Simulation summary

beta-HgS [F-43m, no. 216], Zr atom occupying a Hg lattice site (ZrHg), 1 in 16; r2SCAN meta-GGA; unit-cell parameter a: 5.982 angstrom; mean distance between the dopant and its 4 nearest neighbours: 2.440 angstrom; atomic volume change ΔΩ/Ω_0: 2.227 %
ordered Mg0.25Zn0.75O [I4/mmm, no. 139]; r2SCAN meta-GGA; unit-cell parameter a: 4.250 angstrom; unit-cell parameter c: 8.519 angstrom
BaCrS3 [P63/mmc, no. 194]; GGA-PBEsol; unit-cell parameter a: 6.583 angstrom; unit-cell parameter c: 5.479 angstrom
Fe2CoNi [P-6m2, no. 187]; GGA-PBEsol; unit-cell parameter a: 2.452 angstrom; unit-cell parameter c: 8.098 angstrom
HfZrCGe [P-6m2, no. 187], W atom occupying a Zr lattice site (WZr), 1 in 8; r2SCAN meta-GGA; unit-cell parameter a: 3.301 angstrom; unit-cell parameter c: 13.49 angstrom; mean distance between the dopant and its 3 nearest neighbours: 2.177 angstrom; atomic volume change ΔΩ/Ω_0: -1.706 %
Mg4LaCu [P-62m], Sn substituting for Mg (next to 2 Cu, 2 La and 8 Mg), 1 in 24; r2SCAN meta-GGA; unit-cell parameter a: 10.31 angstrom; unit-cell parameter c: 4.517 angstrom; mean distance between the dopant and its 12 nearest neighbours: 3.114 angstrom; atomic volume change ΔΩ/Ω_0: -0.520 %
Hf2Pd3In [P-3m1, no. 164]; r2SCAN meta-GGA; unit-cell parameter a: 4.646 angstrom; unit-cell parameter c: 11.49 angstrom; volumetric mass density: 12.23 g/cm3; mean nearest-neighbor separation: 2.787 angstrom; shortest nearest-neighbor distance: 2.763 angstrom
wolframite-type GaTaO4 [P2/c], Zr substituting for Ga, 12.5% Zr; r2SCAN meta-GGA; unit-cell parameter a: 4.634 angstrom; b lattice parameter: 5.592 angstrom; unit-cell parameter c: 5.007 angstrom; mean distance between the dopant and its 6 nearest neighbours: 2.090 angstrom; atomic volume change ΔΩ/Ω_0: 2.019 %
LaCr2Ge2C [P4/mmm, no. 123]; GGA-PBEsol; unit-cell parameter a: 4.002 angstrom; unit-cell parameter c: 5.545 angstrom; volumetric mass density: 7.484 g/cm3; mean nearest-neighbor separation: 2.289 angstrom; avg. distance from Ge to its 14 NNs: 2.906 angstrom
Mo4S5Se2Te, Sb substituting for Se (site 2 of 2) in a sheet, 1 in 8; HSE06 hybrid DFT; unit-cell parameter a: 3.220 angstrom; b lattice parameter: 11.15 angstrom; z_max − z_min of the atomic positions: 3.693 angstrom; mean distance between the dopant and its 3 nearest neighbours: 2.772 angstrom; relative change in area per atom: -0.054 %
CaRhBi2 [P4/nmm, no. 129], Mg atom occupying a Bi lattice site (MgBi) (8-fold site), 1 in 16; r2SCAN meta-GGA; unit-cell parameter a: 4.539 angstrom; unit-cell parameter c: 9.922 angstrom; mean distance between the dopant and its 8 nearest neighbours: 3.318 angstrom; atomic volume change ΔΩ/Ω_0: -1.091 %
In4N3As [P3m1]; r2SCAN meta-GGA; unit-cell parameter a: 3.688 angstrom; unit-cell parameter c: 12.40 angstrom
ZrNiGe2 [P4/nmm, no. 129]; r2SCAN meta-GGA; unit-cell parameter a: 3.796 angstrom; unit-cell parameter c: 8.974 angstrom
rock-salt BaO [Fm-3m, no. 225], Si atom occupying an O lattice site (SiO), 1 in 27; r2SCAN meta-GGA; unit-cell parameter a: 5.593 angstrom; mean distance between the dopant and its 6 nearest neighbours: 3.058 angstrom; atomic volume change ΔΩ/Ω_0: 2.655 %
Au2AgTe4 [C2/c, no. 15]; r2SCAN meta-GGA; unit-cell parameter a: 10.38 angstrom; b lattice parameter: 14.32 angstrom; unit-cell parameter c: 7.341 angstrom
ε-GaSe, Pb atom occupying a Se lattice site (PbSe) (site 2 of 2), 1 in 16; r2SCAN+rVV10; unit-cell parameter a: 3.748 angstrom; unit-cell parameter c: 16.36 angstrom; mean distance between the dopant and its 3 nearest neighbours: 2.842 angstrom; atomic volume change ΔΩ/Ω_0: 1.397 %
Zr8In2C3N3 [P-3m1, no. 164], Pb atom occupying a Zr lattice site (PbZr) (next to 6 C), 1 in 24; r2SCAN meta-GGA; unit-cell parameter a: 3.331 angstrom; unit-cell parameter c: 25.59 angstrom; mean distance between the dopant and its 6 nearest neighbours: 2.482 angstrom; atomic volume change ΔΩ/Ω_0: 0.801 %
Mn6ZnGeN2 [P4/mmm, no. 123]; r2SCAN meta-GGA; unit-cell parameter a: 3.998 angstrom; unit-cell parameter c: 7.932 angstrom
Sc3Pt2Al [C2/m], Cd substituting for Al, 1 in 6; r2SCAN meta-GGA; unit-cell parameter a: 15.18 angstrom; b lattice parameter: 3.575 angstrom; unit-cell parameter c: 4.392 angstrom; mean distance between the dopant and its 12 nearest neighbours: 3.012 angstrom; atomic volume change ΔΩ/Ω_0: 0.538 %
BaZn2O3 [Immm, no. 71], In atom occupying a Zn lattice site (InZn), 5.56% In; r2SCAN meta-GGA; unit-cell parameter a: 3.540 angstrom; b lattice parameter: 4.328 angstrom; unit-cell parameter c: 10.58 angstrom; mean distance between the dopant and its 5 nearest neighbours: 2.137 angstrom; atomic volume change ΔΩ/Ω_0: 1.786 %
V2IrCoGe2 [Pm, no. 6], Nb atom occupying a vanadium lattice site (Nb_V) (site 2 of 8), 1 in 16; r2SCAN meta-GGA; unit-cell parameter a: 6.944 angstrom; b lattice parameter: 3.988 angstrom; unit-cell parameter c: 13.26 angstrom; mean distance between the dopant and its 10 nearest neighbours: 2.744 angstrom; atomic volume change ΔΩ/Ω_0: 0.749 %
LaPt2Zn3 [P6/mmm], Ni substituting for Zn, 1 in 18; r2SCAN meta-GGA; unit-cell parameter a: 5.440 angstrom; unit-cell parameter c: 4.217 angstrom; mean distance between the dopant and its 8 nearest neighbours: 2.634 angstrom; atomic volume change ΔΩ/Ω_0: -0.711 %
BaCd2 [Imma, no. 74], La atom occupying a Ba lattice site (LaBa), 1 in 8; r2SCAN meta-GGA; unit-cell parameter a: 5.227 angstrom; b lattice parameter: 8.365 angstrom; unit-cell parameter c: 8.572 angstrom; mean distance between the dopant and its 16 nearest neighbours: 3.775 angstrom; atomic volume change ΔΩ/Ω_0: -1.881 %
Zr2ZnIn [P4/mmm, no. 123]; r2SCAN meta-GGA; unit-cell parameter a: 3.081 angstrom; unit-cell parameter c: 8.464 angstrom
Pt2Al3 [P-3m1]; r2SCAN meta-GGA; unit-cell parameter a: 4.211 angstrom; unit-cell parameter c: 5.190 angstrom; vs measured: a = 4.207, c = 5.173 Å (Ni2Al3 type, powder XRD with LaB6 standard)
Ti2W [P21/m, no. 11]; r2SCAN meta-GGA; unit-cell parameter a: 2.783 angstrom; b lattice parameter: 4.504 angstrom; unit-cell parameter c: 7.949 angstrom; volumetric mass density: 9.351 g/cm3; mean nearest-neighbor separation: 2.693 angstrom; cell angle beta (conventional cell): 94.78 deg
CoGa2 [Fddd, no. 70], Ni atom occupying a Co lattice site (NiCo), 1 in 12; r2SCAN meta-GGA; unit-cell parameter a: 4.729 angstrom; b lattice parameter: 8.785 angstrom; unit-cell parameter c: 16.21 angstrom; mean distance between the dopant and its 10 nearest neighbours: 2.487 angstrom; atomic volume change ΔΩ/Ω_0: -0.016 %
ScHfZr2N [P2/m, no. 10], W atom occupying a Zr lattice site (WZr), 1 in 12; r2SCAN meta-GGA; unit-cell parameter a: 4.417 angstrom; b lattice parameter: 4.627 angstrom; unit-cell parameter c: 4.532 angstrom; mean distance between the dopant and its 2 nearest neighbours: 2.206 angstrom; atomic volume change ΔΩ/Ω_0: -1.635 %
PuRh2Si2 [I4/mmm], Ga substituting for Si, 1 in 10; GGA-PBEsol (remark: not the ground state); unit-cell parameter a: 4.010 angstrom; unit-cell parameter c: 10.09 angstrom; mean distance between the dopant and its 5 nearest neighbours: 2.468 angstrom; atomic volume change ΔΩ/Ω_0: 0.881 %
In3BN4 [P63mc, no. 186]; HSE06 hybrid DFT; unit-cell parameter a: 6.552 angstrom; unit-cell parameter c: 5.334 angstrom
ZrZn3 [P63/mmc, no. 194]; r2SCAN meta-GGA; unit-cell parameter a: 5.857 angstrom; unit-cell parameter c: 4.311 angstrom
La7Bi2SbN2 [I4/mmm], Si substituting for Bi, 1 in 4; r2SCAN meta-GGA; unit-cell parameter a: 5.035 angstrom; unit-cell parameter c: 26.74 angstrom; mean distance between the dopant and its 9 nearest neighbours: 3.449 angstrom; atomic volume change ΔΩ/Ω_0: -1.486 %